{"formula": "BaPd2Bi2", "sg": "P4/mmm", "xc": "LDA", "computed electronic band gap [eV]": 0.00}
{"formula": "Mg3Al2N4", "sg": "C2/c", "xc": "PBE0", "computed electronic band gap [eV]": 4.61}
{"formula": "RbLaZr2O6", "sg": "Amm2", "xc": "MACE-MPA-0 (machine-learned potential)", "atomic volume [Å³ per atom]": 14.9}
{"formula": "MoAg", "sg": "Cmmm", "xc": "PBE", "density of electronic states g(E) within roughly 0.2 eV on either side of the Fermi level [states/eV per atom]": 0.702, "⟨vF⟩ [10⁵ m/s]": 5.598}
{"formula": "ordered Cd0.2Zn0.8O", "sg": "R3m", "xc": "PBE+D3(BJ)", "computed electronic band gap [eV]": 0.16}
{"formula": "CaMn2Sb2", "sg": "P-3m1", "case": "at 6 GPa", "xc": "PBEsol", "maximum local spin moment [Bohr magnetons]": 3.304, "lab value": "CaMn2Sb2 (trigonal CaAl2Si2-type, P-3m1) at ambient pressure: ordered moment = 2.8 μB (for Mn, neutron diffraction)"}
{"formula": "ordered Hf0.5Zr0.5O2", "sg": "P2_1", "case": "(001) in-plane biaxial strain of +1.2%", "xc": "PBEsol", "longest Hf bond length in the first coordination shell [angstrom]": 2.240, "(001) out-of-plane strain [%]": -0.826}
{"formula": "Cd5ZnO6", "sg": "P-3m1", "case": "at 20 GPa", "xc": "HSE06", "computed electronic band gap [eV]": 1.32, "lab value": "Cd5ZnO6 (alloy, Fm-3m): band gap = 1.09 eV (film, ARPES)"}
{"formula": "ordered Si2.5Ge0.5C2", "sg": "R3m", "case": "at a pressure of 2.5 GPa", "xc": "PBEsol", "remark": "doubtful: the cell's symmetry or starting geometry may have kept it from a lower structure", "relative change in volume ΔV/V0 [%]": 1.501}
{"formula": "LaGaAl2Sb4", "sg": "Cm", "xc": "PET-MAD-S 1.6 (machine-learned potential)", "atomic volume [Å³ per atom]": 30.7}
{"formula": "Ru2Al3", "sg": "I4/mmm", "xc": "PBE", "remark": "doubtful", "density of electronic states g(E) within roughly 0.2 eV on either side of the Fermi level [states/eV per atom]": 0.281}
{"formula": "K2AgFeF6", "sg": "I4/mmm", "xc": "r2SCAN", "maximum local spin moment [Bohr magnetons]": 4.250}
{"formula": "Ti2NbVO8", "sg": "Cm", "xc": "PBEsol", "cell parameter a [angstrom]": 12.33, "unit-cell parameter b [angstrom]": 3.779, "c-axis length [angstrom]": 6.563, "mass density [g/cc]": 4.175, "average nearest-neighbor distance [angstrom]": 1.862, "∠(a, c) of the conventional cell [°]": 107.1}
{"formula": "Ru2GeSi", "sg": "Fm-3m", "xc": "rev-vdW-DF2", "ΔEf [eV atom⁻¹]": -0.28}
{"formula": "ordered Ge0.5Sn0.5N", "sg": "R-3m", "xc": "optB88-vdW", "VRH shear modulus G [GPa]": 70.83, "VRH-averaged elastic modulus E [GPa]": 179.4, "elastic stiffness constant C11 [GPa]": 253.7, "elastic stiffness constant C12 [GPa]": 82.57, "elastic stiffness constant C13 [GPa]": 68.32, "elastic stiffness constant C33 [GPa]": 212.4}
{"formula": "Sr2TiRuO6", "sg": "P4/mmm", "xc": "PBE", "density of electronic states g(E) within roughly 0.2 eV on either side of the Fermi level [states/eV per atom]": 0.389}